K2HfSe3 (space group P-31m); DFT-HSE06; computed band gap 2.8 eV
SrYPt2As2 (space group P63/mmc); DFT-r2SCAN; heat of formation -1.3 eV/atom
B2 Hf3 N2 (space group P-6m2, #187); DFT-r2SCAN; atomic volume 11 Å3/atom
Cl2 I1 Rb1 (space group R-3m, #166); r2SCAN with spin-orbit coupling; VBM spin splitting (r2SCAN) 0.000 meV; Rashba parameter at the VBM (r2SCAN) 0.00 eV Å; r2SCAN spin splitting at the conduction band minimum 0.000 meV; r2SCAN Rashba coefficient α_R at the CBM 0.00 eV Å; valence-band-edge valley splitting calculated with r²SCAN 0.000 meV
Pt1 Si1 Ti1 (space group Pnma, #62); DFT-r2SCAN; heat of formation -1.1 eV/atom
Cl5 Cs1 Sn2 (space group I4/mcm, #140); HSE06, on the structure from r2SCAN+rVV10; electronic contribution to the relative permittivity at the HSE06 level 3.70
Be1 O1 (space group Pbam, #55); DFT-r2SCAN; heat of formation -3.0 eV/atom [experimental value: Be1 O1 (wurtzite, P63mc): formation enthalpy -609.6 kJ/mol, or -3.159 eV/atom (298 K)]
Br1 F4 K1 (space group I4/mcm, #140); DFT-r2SCAN; atomic volume 18 Å3/atom [experimental value: volume 17.63 Å³/atom (diffraction)]
C1 Cl4 Hf4 N1 (space group P2/m, #10); r2SCAN+rVV10; density ρ 8.38 g/cm^3; E_compound − E_competing phases 44 meV atom⁻¹; cohesive energy E_c 6.26 eV/atom; electronic DOS g(E_F) 0.31 per eV per atom
Al4 P3 Si9 (space group P-4m2, #115); PBEsol, at 300 K with vibrations; PBEsol volume at 300 K including vibrational effects 20.65 Å3/atom
KAuCl3 (space group I4/m); r2SCAN+rVV10; density ρ 4.18 g/cm^3; E_compound − E_competing phases 32 meV atom⁻¹; cohesive energy E_c 2.94 eV/atom
Ag2 Ge1 Hg1 Se4 (space group Pmn2₁, #31); r2SCAN+D4; density ρ 6.38 g/cm^3; E_compound − E_competing phases 9 meV atom⁻¹